Formula & Space group & System & Theory & Atomic volume [A^3/atom] & lab value \\
\hline
Hf1 Zr2 & P$\bar{6}$2m & - & PET-OMat-S (machine-learned potential) & 23.1 & - \\
Al2 Rh1 Ru2 Ti1 & P2/m & - & HSE06 & 13.5 & - \\
ottemannite Sn2S3 & Pnma & -1% biaxial strain in the (001) plane & r²SCAN+rVV10 & 23.5 & unstrained Sn2S3 (Pnma): volume = 23.34 Å³/atom (diffraction) \\
Ga5 In1 Se3 Te3 & Cm & +2% uniaxial strain along [010] & rVV10 & 29.5 & - \\
In2ScAsS3 & Cm & - & GGA-PBEsol & 28.0 & - \\
Al1 Co1 Ni1 Rh1 & Pmmm & - & SevenNet-0 (machine-learned potential) & 12.3 & - \\
Bi4 Cl4 O1 S1 Se2 & Cm & +4.5% uniaxial strain along [001] & LDA & 25.5 & - \\
Zn3Al2S5Se & R3 & -1.5% biaxial strain in the (0001) plane & GGA-PBEsol & 20.3 & - \\
Ru1 Ta3 W2 & Cmm2 & - & MACE-MPA-0 (machine-learned potential) & 16.7 & - \\
Ba1 S4 W1 & I4$_1$/a & - & PBE0+SOC & 28.9 & - \\
Mo2WSe6 & Cm & at 1 GPa & HSE06+D3 & 19.6 & - \\
Cr1 Ta5 & C2/m & -2% uniaxial strain along [001] & PET-OMat-S (machine-learned potential) & 17.1 & - \\
Al1 B2 Ga1 O7 Sr1 & R3 & +1.5% biaxial strain in the (0001) plane & r²SCAN & 14.5 & - \\
Ta1 W6 & R$\bar{3}$m & - & vdW-DF2 & 17.3 & - \\
As1 Ca1 Cd1 H1 & P6$_3$mc & +0.5% uniaxial strain along [11-20] & MACE-MPA-0 (machine-learned potential) & 20.7 & - \\
MgV2O6 & C2/m & -1.6% biaxial strain in the (010) plane & HSE06 & 12.9 & unstrained MgV2O6 (C2/m): volume = 11.28 Å³/atom (diffraction) \\